First-principles data

| crystal | symmetry | system | method | volume [Å³/atom] | lab value |
|---|---|---|---|---|---|
| monoclinic Sn₂OF₂ | C2/m | under uniaxial strain of -0.75% in the [001] direction | DFT (LDA) | 17.1 | unstrained Sn2OF2 (C2/m): volume = 18.87 Å³/atom (diffraction) |